Formula, Symmetry, Case, Method, Remark, Result, experiment
La3ThPSe5, P21/m, -, r2SCAN+rVV10, -, E_form -2.19 eV per atom, -
Li2O4W, P21/c, -, HSE06, -, magnetic moment 0.00 μ_B/atom, -
Na2NbO6Ru, P21/c, -, r2SCAN+rVV10, -, density 5.04 g/cm³; energy relative to the most stable decomposition products 10 meV per atom; E_coh 5.38 eV per atom, -
LaCu2In, Fm-3m, element: Cu, "r2SCAN, harmonic", -, "minimum optical phonon frequency at q = 0 (r2SCAN, imaginary given as negative) 80 cm⁻¹; highest zone-centre mode frequency from r²SCAN, neglecting LO–TO splitting 152 cm⁻¹; min. cell-doubling phonon freq. (r2SCAN, imaginary as negative) 5 cm⁻¹; r²SCAN minimum phonon frequency (negative if imaginary, otherwise set to 0) 0 cm⁻¹; upper limit of the r2SCAN phonon spectrum 154 cm⁻¹; ⟨ωph⟩ (r2SCAN) 96 cm⁻¹", -
ClFeO3Sr2, P4/nmm, -, r2SCAN+U+rVV10, -, volume 15.6 Å³/atom, volume = 15.72 Å³/atom (diffraction)
N2NiSr2, I4/mmm, -, r2SCAN linear response, -, Weiss temperature from linear-response exchange parameters -236 K, -
Ba2FN, Cccm, -, HSE06, -, calculated electronic band gap 1.20 eV, -
B6CaTa2, P6/mmm, -, PBE, -, density 8.62 g/cm³; E_coh 6.79 eV per atom; Fermi-level density of states 0.27 per eV per atom, -
BaOTeZn, R3m, -, HSEsol, -, volume 25.1 Å³/atom, -
Cd2Mn3O8, C2/m, -, r2SCAN+U, -, calculated electronic band gap with the voids filled by H atoms 1.43 eV, -
LiMnTe2, I-42d, -, PBE, -, volume 30.4 Å³/atom, -
Rb2Li4UO6, P-3m1, -, r2SCAN, -, magnetic moment 0.00 μ_B/atom, -
U2O2Cl5, C2/m, -, r2SCAN, -, largest atom-resolved magnetic moment 1.64 μB; saturation magnetisation μ_0M_s 0.00 T; energy gain of the FM state over the most stable alternative spin configuration -7 meV per magnetic atom, -
FeBeB, Pnma, no spin, r2SCAN, -, volume 7.4 Å³/atom, -
NaS2Sn, R-3m, -, r2SCAN+rVV10, -, E_form -0.83 eV per atom, -
Cs3HO3Sn2, P-3m1, -, HSE06, -, calculated smallest valence-to-conduction band separation at the same k-point 2.25 eV, -
MgTi2Rh5Pd4, Pmm2, compare: mixture, PBE, -, DFT-PBE energy gap Eg 0.00 eV, -
A15 Ti3Ir, Pm-3n, no spin, r2SCAN, -, G 3.7 GPa; Young's modulus 10.9 GPa, -
Ir2SnB2, Fddd, -, PBE, -, E_form -0.07 eV per atom, -
AuMnPd, I4mm, -, PBE, -, E_form -0.17 eV per atom, -
Ba2IrNiO6, C2/m, -, PBE, -, E_form -1.63 eV per atom, -
Rb2Na3TlO4, Ibam, -, r2SCAN, -, calculated smallest valence-to-conduction band separation at the same k-point 1.75 eV, -
orthorhombic CrVO4, Cmcm, -, r2SCAN, -, density 4.04 g/cm³; E_coh 5.75 eV per atom, -
CoF6Os, P-1, -, r2SCAN+U, -, largest atom-resolved magnetic moment 2.63 μB; saturation magnetisation μ_0M_s 0.00 T; energy gain of the FM state over the most stable alternative spin configuration -9 meV per magnetic atom, -
BiRbSr, P-6m2, -, r2SCAN, -, density 4.06 g/cm³; E_coh 2.22 eV per atom; Fermi-level density of states 0.018 per eV per atom, -
BaSrRu2O6, Pmma, -, r2SCAN, -, largest atom-resolved magnetic moment 1.11 μB; saturation magnetisation μ_0M_s 0.37 T; modulus of the electron spin polarization P(EF) 90 %; energy gain of the FM state over the most stable alternative spin configuration 81 meV per magnetic atom, -
LiMg4Tb, F-43m, -, r2SCAN, 4f levels left out, calculated electronic band gap 0.00 eV, -
Fe2W, P63/mmc, -, r2SCAN, -, E_form 0.13 eV per atom, -
Br5Fr2I, R-3m, -, r2SCAN+rVV10, -, density 5.25 g/cm³; energy relative to the most stable decomposition products -3 meV per atom, -
BaMg2P2, P-3m1, -, r2SCAN, -, density 3.28 g/cm³; E_coh 3.58 eV per atom, -
K3O13U4, I4/mmm, -, r2SCAN, -, E_form -3.03 eV per atom, -
Au2CsKS4, P4/mnc, -, HSE06, -, calculated smallest valence-to-conduction band separation at the same k-point 2.52 eV, -